Simulation summary

With DFT-PBE, we obtain for CrSe2 (P-3m1) (remark: doubtful: it includes the strain energy of another functional's geometry) a formation energy from the elements of -0.46 eV/atom.
Calculations on GeBiGa3Te7 (P3m1, no. 156) with DFT (LDA) (remark: doubtful: it includes the strain energy of another functional's geometry) yield a formation energy from the elements of -0.15 eV/atom.
With DFT-PBE, we obtain for TeMoSe6 (Pmm2, no. 25) a formation energy from the elements of 0.17 eV/atom.
With DFT-PBE, we obtain for rock-salt scandium nitride (Fm-3m, no. 225) a formation energy from the elements of -1.92 eV/atom. In experiments on it, the formation enthalpy is -75 kcal/mol (298 K).
Calculations on TaNbS8 (P422) with DFT-PBE yield a formation energy from the elements of -0.56 eV/atom.
Calculations on holmium nickel germanide (Ho3NiGe2) (Pnma, no. 62) with DFT-PBE yield a formation energy from the elements of -0.80 eV/atom.
Calculations on a free-standing 2D crystal of ZrPbPBr with DFT-PBEsol yield a formation energy from the elements of -0.76 eV/atom.
With r2SCAN+rVV10, we obtain for niobium molybdenum ruthenium silicide (Nb2MoRu3Si3) (Amm2, no. 38) (remark: doubtful: it includes the strain energy of another functional's geometry) a formation energy from the elements of -0.59 eV/atom.
Calculations on palladium iridium silicide (PdIrSi) (P-62m, no. 189) with PET-OMat-S (machine-learned potential) yield a formation energy from the elements of -0.56 eV/atom.
Calculations on palladium nickel silicide (Pd2NiSi6) (Immm, no. 71) with MACE-MPA-0 (machine-learned potential) yield a formation energy from the elements of -0.24 eV/atom.
With DFT-PBEsol, we obtain for ordered Ge1.5Si1.5N4 (P-6, no. 174) (remark: doubtful) a formation energy from the elements of -0.65 eV/atom.
Calculations on MgZnIn4O8 (F-43m) with SevenNet-0 (machine-learned potential) yield a formation energy from the elements of -1.73 eV/atom.
With PW91, we obtain for ordered GaP0.75As0.25 (Cm, no. 8) (remark: doubtful: it includes the strain energy of another functional's geometry) a formation energy from the elements of -0.40 eV/atom.
Calculations on Ba2PSbS6 (Fm-3m, no. 225) with DFT-PBEsol (remark: doubtful: it includes the strain energy of another functional's geometry) yield a formation energy from the elements of -0.92 eV/atom.
Calculations on Y3Si6N11 (P4bm, no. 100) with PET-OMAD-S (machine-learned potential) yield a formation energy from the elements of -1.47 eV/atom.
Calculations on lithium cadmium chloride (Li6CdCl8) (Fm-3m, no. 225) with DFT-PBE yield a formation energy from the elements of -1.69 eV/atom.
Calculations on orthorhombic NaO4Cl with MACE-MPA-0 (machine-learned potential) yield a formation energy from the elements of -0.75 eV/atom. Measurements on it find a formation enthalpy of -383.3 kJ/mol (298.15 K, evaluated thermochemical table).
With DFT (LDA), we obtain for the Hf-Nb compound HfNb (R-3m, no. 166) (remark: doubtful: it includes the strain energy of another functional's geometry) a formation energy from the elements of 0.26 eV/atom.
Calculations on ZrNb4TaN6 (P3m1) with DFT-PBEsol yield a formation energy from the elements of -1.32 eV/atom.
With MACE-MPA-0 (machine-learned potential), we obtain for lead silicide (PbSi) (I-4m2, no. 119) a formation energy from the elements of 0.56 eV/atom.
Calculations on Na2MgSiO4 (C222_1, no. 20) with DFT-PBEsol yield a formation energy from the elements of -2.52 eV/atom.
With PET-OMat-S (machine-learned potential), we obtain for TaBGe2 (R3m) a formation energy from the elements of 0.22 eV/atom.
Calculations on Li2NiTi3O8 (R3) with PBE+U yield a formation energy from the elements of -2.92 eV/atom.
With r2SCAN+D3(BJ), we obtain for ordered In0.8Al0.2P (R3m, no. 160) (remark: doubtful: it includes the strain energy of another functional's geometry) a formation energy from the elements of -0.41 eV/atom.
Calculations on ordered Sc0.5Al1.5YN3 (P3m1, no. 156) with MACE-MPA-0 (machine-learned potential) yield a formation energy from the elements of -1.30 eV/atom.
With DFT (LDA), we obtain for BiSbS3 (Cm, no. 8) (remark: doubtful: it includes the strain energy of another functional's geometry) a formation energy from the elements of -0.37 eV/atom.
Calculations on bismuth antimonide (Fm-3m, no. 225) with DFT-PBEsol yield a formation energy from the elements of 0.03 eV/atom.
Calculations on Mg3Se2Te (P-3m1, no. 164) with PET-OMat-S (machine-learned potential) yield a formation energy from the elements of -1.07 eV/atom.
With DFT-PBEsol, we obtain for ordered CdTe0.75Se0.25 (Pm-3m, no. 221) a formation energy from the elements of -0.29 eV/atom.
Calculations on CdSnO2 (I4mm) with LAK (remark: doubtful: it includes the strain energy of another functional's geometry) yield a formation energy from the elements of -1.46 eV/atom.
With rVV10, we obtain for SnPb3Se2Te2 (Pm, no. 6) a formation energy from the elements of -0.44 eV/atom.
With SCAN, we obtain for copper zinc lead sulfide (Cu2ZnPbS4) (Pmn2_1, no. 31) (remark: doubtful: it includes the strain energy of another functional's geometry) a formation energy from the elements of -0.46 eV/atom.